Computed values

(110)-oriented orthorhombic Lu3AlO6 surface (Cmc2_1)
functional: r2SCAN meta-GGA
IP: 5.5 eV

monoclinic Mg3Ga4Al2Te12 (C2)
functional: r2SCAN meta-GGA
magnetic moment: 0.0 μB/atom

chalcopyrite CuAlS2 (I-42d)
functional: HSE06 hybrid DFT
computed E_gap: 3.1 eV
experiment: band gap = 3.5 eV (chalcopyrite, direct)

monoclinic Li2AgI3 (C2/m)
functional: HSE06 hybrid DFT
computed E_gap: 3.6 eV

CdZnGe2N4 (I-4)
functional: r2SCAN meta-GGA
magnetic moment: 0.0 μB/atom

K8Sr8Sn8HCl38F (P1)
functional: HSE06 hybrid DFT
computed electronic band gap E_g with SOC included: 3.78 eV

Ba5In2Ga2Sn4Br2 (R-3m)
functional: r2SCAN+rVV10
volume: 34 Å3/atom

Si2OCl6 (C2/c)
functional: HSE06 hybrid DFT
computed E_g (direct): 7.25 eV

(110)-oriented monoclinic Cu16Ta9Nb6WO48 surface (C2)
functional: r2SCAN meta-GGA
remark: perhaps lowered by a distortion
surface energy per unit area: 0.7 J/m²

scheelite-type LuVO4 (I41/a)
functional: HSE06 hybrid DFT
volume: 11 Å3/atom
experiment: LuVO4 (I41/amd): volume = 12.80 Å³/atom (298 K, diffraction)

trigonal Mg7In2 (P-31m)
functional: r2SCAN meta-GGA
magnetic moment: 0.0 μB/atom

cubic tribarium tungstate (Fm-3m)
functional: HSE06 hybrid DFT
computed E_g (direct): 4.15 eV

orthorhombic V2TeO7 (P2_12_12_1)
functional: HSE06 hybrid DFT
computed E_g (direct): 3.61 eV
computed electronic band gap E_g with SOC included: 3.59 eV

triclinic Ca5MgMn11BeP12 (P1)
functional: r2SCAN meta-GGA
maximum local moment m_max: 3.89 Bohr magnetons
volume magnetization μ_0M: 0.00 T
ferromagnetic stabilization energy relative to the lowest competing magnetic order: -407 meV per magnetic atom

monoclinic NaLiCa2Lu2Si2O8F4 (P2_1)
functional: an estimate of Ce³⁺'s light (PBEsol ΔSCF and a learned potential's force constants)
estimated Ce³⁺ Stokes shift: 0.26 eV
predicted full width at half maximum of each of the two Ce³⁺ emission sub-bands at 300 K: 214 meV

orthorhombic Y4Ga3Te (Cmcm)
functional: r2SCAN meta-GGA
⟨γ⟩_Wulff: 0.50 J/m²
proportion of the equilibrium particle surface occupied by the dominant facet type: 65 %
particle flatness (Wulff model): 3.8
elongation of the equilibrium morphology: 1.07
sphericity (Wulff construction): 0.67
formation energy at a particle size of 5 nm: -0.835 eV per atom

hexagonal molybdic anhydride (P6_3)
functional: r2SCAN+U
bulk elastic modulus: 44 GPa

Rb2Cr4O13 (P21/c)
functional: HSE06 hybrid DFT
computed E_g (direct): 3.29 eV

(001)-oriented super-Cmcm indium monoantimonide surface
functional: RPBE
surface energy per unit area: 0.1 J/m²

ZnPt2Ru3O12 (Cmm2)
functional: r2SCAN meta-GGA
bulk elastic modulus: 240 GPa

triclinic Ca4Ni4MoO3(PO4)(P2O7)3 (P1)
functional: r2SCAN+U
theoretical density: 3.67 g cm⁻³
formation energy with respect to competing phases: 46 meV/atom

tetragonal NdNiB (P4/nmm)
functional: r2SCAN meta-GGA
remark: 4f moments left out
magnetic moment: 0.0 μB/atom

tetragonal NaLiSrRuSi (P4/nmm)
functional: r2SCAN meta-GGA
magnetic moment: 0.0 μB/atom

KYNb6Cl18 (R3)
functional: HSE06 hybrid DFT
computed E_gap: 1.6 eV

Ba3Ta4O12 (I4/mmm)
functional: r2SCAN meta-GGA
magnetic moment: 0.0 μB/atom

hexagonal Zr6IrTe2 (P-62m)
functional: r2SCAN meta-GGA
elastic shear modulus: 62 GPa
elastic modulus (E): 160 GPa

La4Os (I41/amd)
functional: DFT-LDA
volume: 32 Å3/atom

(10-1)-oriented monoclinic Ga2Ge2O7 surface (P2_1/c)
functional: r2SCAN meta-GGA
IP: 7.7 eV

orthorhombic MgPd8Sb2 (Immm)
functional: r2SCAN meta-GGA
volume: 17 Å3/atom

hexagonal NaTaW2N4 (P6_3/mmc)
functional: r2SCAN+rVV10
formation energy from the elements: -0.9 eV per atom

rhombohedral CuZnSe2 (R3m)
functional: optB86b-vdW
volume: 22 Å3/atom

GaAl4Se4S4 (F-43m)
functional: r2SCAN+rVV10
theoretical density: 3.86 g cm⁻³
formation energy with respect to competing phases: 97 meV/atom
crystal binding energy relative to isolated atoms: 4.10 eV per atom
DOS at the Fermi level: 0.60 per eV per atom